Calculated properties

| Crystal | Symmetry | System | lab value | Method | Result |
|---|---|---|---|---|---|
| AsGaIn$_5$P$_5$ | P3m1 | - | - | LAK | calculated largest gap near E$_F$ 0.901 eV; calculated energy separation between the highest filled and lowest empty states 0.901 eV |
| Ba$_2$OTe | P4/nmm | phosphorus substituting for oxygen (PO), 1 in 8 | undoped Ba2OTe (P4/nmm): band gap 2.93 eV (single crystal, optical absorption edge) | DD-PBE0 | calculated largest gap near E$_F$ 1.585 eV; calculated energy separation between the highest filled and lowest empty states 1.585 eV; total spin magnetic moment of the cell 1 Bohr magnetons; largest single-site spin moment (m$_{max}$) 0.307 Bohr magnetons |
| Sn2TeSe6 | C2/m | sheet, 2 layers | - | rVV10 | ionization energy 5.7 eV |
| Ba$_6$O$_2$PbSc | Fm$\bar{3}$m | - | - | DFT-LDA | formation energy referenced to the Pm$\bar{3}$m phases of Ba$_3$ScO and Ba$_3$PbO 36.80 meV atom⁻¹ |